Computed values

With DFT-r2SCAN, we obtain for BaCuTe2O7 [Ama2] a cell volume per atom of 14.1 A^3/atom. In experiments on it, the volume is 13.85 Å³/atom (diffraction). Calculations on Nd2Hf3O8Cl2 [Pbcn] with r²SCAN+rVV10 (remark: 4f moments left out) yield a magnetization M of 0.00 Bohr magnetons per atom. With r²SCAN+U, we obtain for CaTi2O4-type iron(II,III) oxide a μ₀M (noncollinearity allowed) of 0.00 T and a resultant moment per magnetic site with spin orientations relaxed of 0.00 Bohr magnetons. Calculations on NdVGe3(21-30) [P63/mmc] with DFT-r2SCAN yield a surface formation energy of 1.21 J/m². Calculations on NbNiAl(211) [Amm2] with DFT-r2SCAN yield a surface formation energy of 2.44 J/m². With DFT-r2SCAN, we obtain for Ta3Nb2B6 [Amm2] a cell volume per atom of 10.7 A^3/atom. With DFT-r2SCAN, we obtain for CeHf3O8 [P-1] a magnetization M of 0.00 Bohr magnetons per atom. With r²SCAN+rVV10, we obtain for BaInSb [Pnma] a magnetization M of 0.00 Bohr magnetons per atom. Calculations on KInO2 [R-3m] with r²SCAN+rVV10 yield a formation energy from the elements of -1.88 eV per atom. With r²SCAN+rVV10, we obtain for Ag2CdSiS4 [Pmn21] a formation energy from the elements of -0.56 eV per atom. With AFQMC on cohesion (against r²SCAN), we obtain for Ca3AsCl3 [Pm-3m] an AFQMC correction to the cohesive energy of -0.10 eV per atom. Calculations on AgFe2GaTe4 [I-42m] with r²SCAN+rVV10 yield a magnetization M of 0.00 Bohr magnetons per atom. With derived from the RPA on the volume (on PBEsol's orbitals), we obtain for monoclinic sodium antimony disulfide [C2/c] a density calculated in the random-phase approximation of 3.65 g/cm³. In experiments on NaSbS2 (β, NaCl type, high-temperature modification, Fm-3m), the density is 3.54 g/cm³ (directly measured, not X-ray density). Calculations on CuHgTe2 [I-42d] with r²SCAN+rVV10 yield a cell volume per atom of 29.0 A^3/atom. Calculations on DyTi2Ga4(112) [I4/mmm] with DFT-r2SCAN yield an electron work function of 3.94 eV. With PBEsol+DMFT at 600 K with U = 3.5 eV, paramagnetic, we obtain for kagome-staircase manganese orthovanadate (u: 3.5, double counting: following, bands: pbesol, kelvin: 600) a paramagnetic DMFT band gap of 2.17 eV, a maximum persistent local magnetic moment along one axis in the paramagnetic state (DMFT) of 4.71 Bohr magnetons and a max. local √⟨m_z²⟩ (DMFT) of 4.74 Bohr magnetons. With DFT-r2SCAN, we obtain for TiGeSb [P4/nmm] a formation energy from the elements of -0.45 eV per atom. Calculations on FeCu2Al4 [I4/mmm] with DFT-r2SCAN yield a density of 4.96 g/cm³, an E_hull (compound itself excluded from the hull) of 51 meV per atom, an energy of cohesion of 4.04 eV per atom and a DOS at the Fermi level of 0.29 per eV per atom. With r²SCAN, Reuss's bound at 300 K, we obtain for LiNbO3-type zinc metastannate [R3c] a Reuss bulk modulus KR at 300 K (r2SCAN) of 185.4 GPa. With DFT-r2SCAN, we obtain for KLi2As [Pmmn] a formation energy from the elements of -0.72 eV per atom. With DFT-r2SCAN, we obtain for Ba3ZnO4 [Pnma] a cell volume per atom of 17.8 A^3/atom. Calculations on PbTi(BO3)2 [R-3] with r²SCAN+rVV10 yield a magnetization M of 0.00 Bohr magnetons per atom. Calculations on Gd2Ni(SO4)2(TeO3)2 [P-1] with r²SCAN+U yield a K0 of 50 GPa. With DFT-r2SCAN, we obtain for BaAgP(10-12) [P63/mmc] a VBM depth below vacuum of 3.04 eV.